When an atomically thin sheet of ordered SnS<sub>0.5</sub>Se<sub>0.5</sub> (Amm2, #38) (2-layer) is calculated with HSE06@PBE, the calculated band gap is 1.2 eV. When a neutral H interstitial in indium monochloride (InCl) (Cmcm, #63) (In-rich limit, 24-atom supercell) is calculated with PET-OMat-S (machine-learned potential), the defect formation energy is 1.4 eV. When the (001) surface plane of Cu<sub>3</sub>Au<sub>2</sub> (C2/m, #12) (11.1 Å thin film) is calculated with PBEsol, the work function is 4.8 eV. When Cu<sub>4</sub>Pt (Immm, #71) is calculated with MACE-MPA-0 (machine-learned potential), the lowest optical phonon at the zone centre (negative if imaginary) is 81.13 cm⁻¹. When NiW<sub>2</sub>Fe<sub>2</sub> (Cmmm, #65) is calculated with PBEsol, the density of states within about 0.4 eV of the Fermi level is 1.017 states/eV per atom. When ordered Cd<sub>0.5</sub>Zn<sub>0.5</sub>S<sub>0.5</sub>Se<sub>0.5</sub> (P3m1, #156) is calculated with PBE, the lattice constant a is 4.105 Å and the lattice constant c is 20.45 Å. When an atomically thin sheet of γ-indium(II) selenide (R3m, #160) (1-layer slab) is calculated with LDA, the energy of formation is -0.5 eV per atom. When lithium aluminum ditelluride (LiAlTe<sub>2</sub>) (I-42d, #122) is calculated with PBEsol, the highest zone-centre vibration of the computed cell is 336.7 cm⁻¹. We ran PBEsol on the (010) surface plane of CuRbBr<sub>3</sub> (Pbcn, #60) (6.1 Å thin film) (remark: not the ground state) and found that its net moment is 0.2 μB per atom. When a neutral As vacancy in Pb2Pd3As (R-3m) (24-atom cell, from the pure elements) is calculated with PBE, the defect formation energy is 1.7 eV. When an atomically thin sheet of ordered GaSe<sub>0.875</sub>S<sub>0.125</sub> is calculated with HSE06@PBE (remark: doubtful), the electron affinity is 3.4 eV. When an atomically thin sheet of Sn<sub>2</sub>Ge<sub>2</sub>Se<sub>5</sub>O<sub>3</sub> is calculated with PBE (remark: doubtful: the cell and its end members may not have kept one structure), the energy of mixing from SnGeO4 and SnGeSe4 as such sheets is 167.8 meV/atom. We ran r²SCAN+rVV10 on W<sub>2</sub>V<sub>4</sub>RuTiO<sub>20</sub> (Pm, #6) and found that its volume is 15 Å³ per atom. When CrNb<sub>4</sub>N<sub>5</sub> (I4/mmm, #139) is calculated with HSE03 (remark: not the ground state), the largest spin moment on one atom is 2.532 μB. When InVO3 (R-3) is calculated with PBEsol, the energy of formation is -1.8 eV per atom. When a sheet of TiSnSe4 (P2/m) (2 layers) is calculated with LDA (remark: doubtful), the density of states at the Fermi level is 0.219 states/eV per atom. When the (110) surface of zinc-blende AlAs (F-43m) (6.0 Å film) is calculated with HSEsol, the ionization potential is 5.9 eV. In the lab, AlAs (F-43m) shows an ionisation energy of 6 eV. We ran SevenNet-l3i5 (machine-learned potential) on the (110) surface of TiO2(B) (C2/m) (7.1 Å film) and found that its surface energy is 0.5 J/m². Experimentally, TiO2 (rutile, P42/mnm) has a mean surface energy of 2.2 J/m² (calorimetry). We ran vdW-DF2 on the (100) surface plane of alpha-tungsten diphosphide (7.4 Å thin film) and found that its calculated band gap is 0.0 eV. Experimentally, bulk WP2 (Cmc21) has a band gap of 0 eV (a metal, no gap). When an atomically thin sheet of ordered As<sub>2</sub>S<sub>1.5</sub>Se<sub>1.5</sub> (Cm, #8) (2-layer) is calculated with PBE0@PBE, the calculated band gap is 2.1 eV. Measurements on bulk As2S1.5Se1.5 (amorphous) find an optical gap of 2.0 eV. When Mg5ZnO6 (Cmmm) is calculated with rigid-ion Morse (force field), the volume is 9 Å³ per atom. When the (110) surface of chalcopyrite LiInTe2 (I-42d) (9.2 Å film) is calculated with HSE06@PBE, the electron affinity is 3.7 eV. We ran SevenNet-l3i5 (machine-learned potential) on a F dopant on an O site in ilmenite-type lithium metaarsenate (1 out of 24) and found that its substitution energy is -0.7 eV. We ran PBE on HfTiMoN3 (Pm) and found that its volume is 11 Å³ per atom.